First-principles data

With r2SCAN+rVV10, we obtain for Sn2TiS3Se3 (No. 156) a hole conductivity effective mass (directional harmonic mean) of 0.240 m₀.
With SevenNet-0 (machine-learned potential), we obtain for NbTaLi2O6 (No. 148) (uniaxial [0001] strain of -3.6%, laterally clamped) an energy relative to the unstrained structure of 10.60 meV per atom and an axial stress under uniaxial loading (tensile positive) of -8.604 GPa.
Calculations on Al3BP2As2 (No. 25) with DFT-PBE yield a bulk modulus B_0 of 85 GPa.
Calculations on W2STe3 (P-3m1) with DFT (LDA) (remark: doubtful: it includes the strain energy of another functional's geometry) yield a heat of formation of -0.22 eV/atom.
Calculations on BiFeSrBaSe6 (No. 216) with MACE-MPA-0 (machine-learned potential) yield a lowest optical phonon frequency at Γ (imaginary shown as negative) of -78.92 cm⁻¹.
Calculations on SnSi3 (C2) with MACE-MPA-0 (machine-learned potential) yield a volume of 21.5 Å3/atom.
With optB88-vdW, we obtain for TiTaSi4 (No. 22) a density of electronic states g(E) within roughly 0.2 eV on either side of the Fermi level of 0.264 states/eV per atom.
With DFT-PBE, we obtain for Zn2AgAu (No. 225) a density of electronic states g(E) within roughly 0.2 eV on either side of the Fermi level of 0.244 states/eV per atom, an average v_F of 14.12 10⁵ m/s, a direction-averaged Drude plasma frequency of 8.955 eV and a direction-averaged ρλ of 8.696 10⁻¹⁶ Ω m².
Calculations on ScInN2 (No. 156) with MACE-MPA-0 (machine-learned potential) yield a bulk modulus B_0 of 118 GPa.
Calculations on VWHfC3 (No. 164) (P-3m1-type order, 33% pairs of dissimilar atoms) with RPBE (remark: doubtful: it includes the strain energy of another functional's geometry) yield a heat of formation of -0.41 eV/atom.
With PBE+D3(BJ), we obtain for TaHf2S5Se (No. 8) ((001) plane strained biaxially by +3%, remaining dimensions unchanged) a density of electronic states g(E) within roughly 0.2 eV on either side of the Fermi level of 0.327 states/eV per atom, an energy relative to the unstrained structure of 12.09 meV per atom and a mean biaxial stress (tension positive) of 2.928 GPa.
With PBE0, we obtain for tetragonal perovskite lead titanate a calculated direct gap E_g,dir of 4.611 eV.
With DFT-PBE, we obtain for HfSi3C2Ge2 (No. 156) (external pressure of 12 GPa) a volume of 14.0 Å3/atom.
With DFT-PBEsol, we obtain for Na3P (sodium phosphide) (No. 225) (lattice fixed to that of Na3As) a lowest optical phonon frequency at Γ (imaginary shown as negative) of 88.12 cm⁻¹.
With DFT-PBEsol, we obtain for HfGeTiO6 (Imm2) a volume of 9.6 Å3/atom.
Calculations on cubic cesium lead fluoride (No. 221) (+1.5% (001) biaxial strain) with DFT-PBE yield an energy relative to the unstrained structure of 2.211 meV per atom and a mean biaxial stress (tension positive) of 1.251 GPa.
With r2SCAN+rVV10, we obtain for Ga2In3P2As3 (No. 160) (+1% (0001) biaxial strain) an energy relative to the unstrained structure of 2.152 meV per atom and a mean biaxial stress (tension positive) of 1.371 GPa.
With GFN1-xTB (tight binding), we obtain for HfZr3S8 (P-4m2) (at 1.5 GPa) a volume of 20.6 Å3/atom.
With GLLB-SC, we obtain for Sn4S5Se3 (No. 160) (+1.6% (0001) biaxial strain) a calculated direct gap E_g,dir of 1.508 eV. Experimentally, unstrained SnS1.25Se0.75 (alloy, P-3m1) has an optical gap of 1.71 eV (300 K, piezoreflectance).
Calculations on SnSrS3 (No. 62) (uniaxial [100] strain of +4.5%) with DFT-PBEsol yield a lattice parameter along the a axis of 8.487 Å, a b of 3.833 Å, a unit cell dimension c of 13.86 Å, a density ρ of 4.455 g cm⁻³, a nearest-neighbor distance averaged over all atoms of 2.634 Å and a smallest first-neighbour distance of tin of 2.458 Å.
Calculations on CoPb2Se2Te (No. 156) with DFT-PBE (remark: doubtful: it includes the strain energy of another functional's geometry) yield a heat of formation of -0.22 eV/atom.
Calculations on V2O5 (vanadium pentoxide) (No. 139) (external pressure of 5 GPa) with PBE+U yield a volume of 15.3 Å3/atom. When V2O5 (Pmmn) at ambient pressure is measured, the volume is 12.80 Å³/atom (292 K, diffraction).
With DFT-PBE, we obtain for GaSi3 (Fm-3m) a volume of 15.7 Å3/atom.
Calculations on AlCu2Ni (No. 166) (uniaxial [0001] strain of +1.5%) with DFT-PBEsol yield a calculated bandgap of 0.00 eV.